crystal, space group, system, theory, remark, result, measured
TiCuNiAl, P4mm, -, GGA-PBEsol, -, volume 13 Å³ per atom, -
K2NiO2, I4/mmm, -3.6% isotropic strain within the (001) plane, TASK, -, largest spin moment on one atom 1.432 μB, -
SnZnSe2, P4/mmm, -, GGA-PBE, -, lowest optical phonon at the zone centre (negative if imaginary) -122.6 cm⁻¹, -
InGaPAs, Pm, +1.2% isotropic strain within the (100) plane, HSE06@PBE, -, computed smallest direct gap 1.130 eV, -
Fe, Im-3m, spin polarization neglected, DFT-LDA, -, density of states within about 0.4 eV of the Fermi level 2.834 states/eV per atom, -
RuCoNi, C2/m, -1.5% strain applied along the [010] axis, GGA-PBEsol, -, net magnetic moment 0.6 μB per atom, -
CsScF4, I-4m2, -, GGA-PBEsol, -, formation energy -3.5 eV per atom, -
Cd2SnZnO4, Pmm2, -, PBE+D3(BJ), -, longest distance from Cd to its first shell of neighbours 2.235 Å, -
WNbSe2Te2, P3m1, -1.6% isotropic strain within the (0001) plane, rev-vdW-DF2, -, strain normal to the (0001) plane 0.775 %, -
CrSe2, -, "2D slab, uniaxially strained in-plane by +2%, normal to a shortest lattice vector", GGA-PBE, -, computed band gap 0.0 eV, -
KTlI2, P-3m1, -, r²SCAN, -, volume 44 Å³ per atom, -
Mg6Se5Te, P3m1, -, GGA-PBE, -, density 3.292 g/cm³; mean distance to the nearest neighbour 2.613 Å; lattice constant a 4.315 Å; lattice constant c 20.91 Å; mean distance from the Mg site to its 4 nearest neighbours 2.635 Å, -
Ba3ZrSn2O9, P4/mmm, -, r²SCAN, -, lowest optical phonon at the zone centre (negative if imaginary) 79.71 cm⁻¹, -
K2Mn6O7, P4_2/mnm, -, PBE+U, -, largest spin moment on one atom 4.560 μB, -
α-Ta2C, -, -, GGA-PBE, -, lattice constant a 3.124 Å; lattice constant c 4.962 Å; density 14.80 g/cm³; mean distance to the nearest neighbour 2.197 Å; shortest distance from Ta to its first shell of neighbours 2.197 Å; longest distance from Ta to its first shell of neighbours 2.197 Å, "a = 3.1, c = 4.93 Å (hexagonal), density = 15.1 g/cm³ (298 K)"
La2PbHfO6, R-3, -, r2SCAN+rVV10, without LO-TO splitting, highest zone-center phonon frequency 668 cm⁻¹, -
WMoCo6, P4/mmm, -, GGA-PBEsol, doubtful: it includes the strain energy of another functional's geometry, formation energy -0.1 eV per atom, -
anticotunnite Rb2S, -, -, GGA-PBEsol, -, mean electron effective mass 0.29 electron masses, -
ZrMoMn2Ru4, R-3m, +0.75% isotropic strain within the (0001) plane, DFT-LDA, -, net magnetic moment 1.0 μB per atom, -
Sc4Al3N7, R-3m, -1.5% isotropic strain within the (0001) plane, GGA-PBEsol, -, volume 10 Å³ per atom, -
rocksalt NbC, Fm-3m, under 4.5 GPa, PET-MAD-S 1.6 (machine-learned potential), -, volume 11 Å³ per atom, NbC (Fm-3m) at ambient pressure: volume = 11.16 Å³/atom (diffraction)
YFe3, R-3m, +1.5% strain applied along the [0001] axis, r²SCAN, -, "density of states within about 0.4 eV of the Fermi level 0.897 states/eV per atom; spin polarisation near the Fermi level -65.55 %; largest spin moment on one atom 2.720 μB; energy relative to the unstrained cell 1.969 meV/atom; uniaxial stress, positive in tension 2.614 GPa", "unstrained YFe3 (R-3m): ordered moment = 1.77 μB (polycrystal, for Fe, 2 K, mean over Fe sites)"
GeBiSbTe4, C2/m, -, r²SCAN, -, formation energy 0.0 eV per atom, -
Cu2In2S3Se, C2, in the unit cell of Cu2Ga2S3Se, GGA-PBEsol, doubtful: the gap is so narrow that the bands may be inverted, mean electron effective mass 0.05 electron masses, -